rhombohedral Al4CuRu (R-3m, rhombohedral), neutral Ru-site vacancy (V_Ru), 24 atoms per supercell by BLYP → density of states N(E) averaged over approximately E_F ± 0.4 eV 0.391 states/eV per atom
hexagonal Al6YLa (P-6m2, hexagonal), (11-20) face, thickness t = 16.1 Å by r²SCAN → electron work function 3.66 eV
scheelite-type ReAgO4, neutral Ag-site vacancy (V_Ag), 24 atoms per supercell by r²SCAN → mean radial displacement of the defect's first coordination shell (positive outward) 0.100 Å, maximum displacement of a host atom from its unrelaxed position 0.273 Å
tetragonal Mn2LaSi2 (I4/mmm, tetragonal), (101) face, thickness t = 7.5 Å by PBE → net spin moment 0.92 μB/atom
cubic CuCo4Si7 (P-43m, cubic) by rev-vdW-DF2 (remark: doubtful: it includes the strain energy of another functional's geometry) → enthalpy of mixing ΔH_mix from the Fm-3m end members CoSi2 and CoCu2 -28.77 meV per atom
tetragonal Al2NiRh (P4/mmm, tetragonal) by LDA → density of states N(E) averaged over approximately E_F ± 0.2 eV 0.413 states/eV per atom, ⟨v_F⟩ 4.864 10⁵ m/s
orthorhombic ReMo3S8 (Pmm2, orthorhombic), neutral S-site vacancy (V_S) (site 2 of 4), 24 atoms per supercell by GFN1-xTB (tight binding) (remark: doubtful: it relaxed to a cell whose proportions differ from the given one's by over 8%) → density of states N(E) averaged over approximately E_F ± 0.4 eV 0.207 states/eV per atom
BiTaN2S (P-6m2), Si substituting for Bi, 1 in 6 by LDA (remark: doubtful: it includes the strain energy of another functional's geometry) → substitution energy -3.18 eV
monoclinic ordered W0.5Mo0.5Si2 (C2/m, monoclinic), (100) face, thickness t = 3.9 Å by PBEsol → average nearest-neighbor distance 2.497 Å, film thickness t from the outermost nuclear positions 2.457 Å, minimum distance between any two atoms 2.457 Å
In2Ga3P5 (R3m), (11-20) surface, 7.9 Å film by LDA → CBM depth below vacuum 4.21 eV
Sr2HfRuO6 (I4/m), (100) surface, 11.2 Å film by r²SCAN → density of states N(E) averaged over approximately E_F ± 0.2 eV 0.154 states/eV per atom, spin polarisation near the Fermi level -100 %, max. atomic spin moment m_s 1.074 μB
orthorhombic PtTiSi (Pnma, orthorhombic), neutral Si on the Ti site (Si_Ti), supercell size: 24 atoms, reference: pure elements by MACE-MPA-0 (machine-learned potential) → E_form 3.28 eV
cubic ordered Hf0.5Zr0.5Mo2 (F-43m, cubic), neutral Zr-site vacancy (V_Zr), 24 atoms per supercell by PBE → density of states N(E) averaged over approximately E_F ± 0.4 eV 0.787 states/eV per atom
monoclinic NaSbO2 (C2/c, monoclinic) by LDA → formation energy from the elements -1.57 eV/atom
α-Si3N4, Ge atom occupying a N lattice site (Ge_N) (site 4 of 4), 1/16 substitution by HSE06@PBE → calculated widest gap in the density of states around E_F 2.450 eV, calculated HOMO-LUMO gap 1.425 eV, total spin magnetic moment of the cell 1 μB, max. atomic spin moment m_s 0.184 μB; vs experiment: undoped Si3N4 (P31c): optical gap 5.6 eV (powder, diffuse reflectance edge)
rhombohedral Ga2CdO4 (R3m, rhombohedral) by MACE-MPA-0 (machine-learned potential) → formation energy from the elements -1.72 eV/atom; vs experiment: Ga2CdO4 (Fd-3m): formation enthalpy -324.1 kcal/mol (298 K)
trigonal Hf3SnO8 (P3m1, trigonal) by PBE → volume per atom 29.8 A^3/atom
PtAu (P-6m2), Hg substituting for Au, 1 in 18 by optB86b-vdW → density of states N(E) averaged over approximately E_F ± 0.4 eV 0.548 states/eV per atom
monoclinic GaAl4InN6 (Pm, monoclinic) by PET-MAD-S 1.6 (machine-learned potential) → volume per atom 11.4 A^3/atom
monoclinic In3Sb2As (P21, monoclinic), neutral As-site vacancy (V_As), supercell size: 24 atoms, reference: pure elements by PBE → E_form 2.15 eV
monoclinic ZnGeN2 (P21/c, monoclinic), (010) face, thickness t = 15.9 Å by HSE06@PBE → CBM depth below vacuum 4.01 eV
monoclinic Ag3LiCl4 (C2/m, monoclinic) by HSE06@PBE → calculated minimum direct band gap 2.949 eV
trigonal ordered In0.5Ga0.5Sb (P3m1, trigonal), (11-20) face, thickness t = 9.1 Å by PBEsol+D3 → CBM depth below vacuum 3.90 eV
orthorhombic Al2TiZrSb2 (F222, orthorhombic) by PBE → density of states N(E) averaged over approximately E_F ± 0.4 eV 0.468 states/eV per atom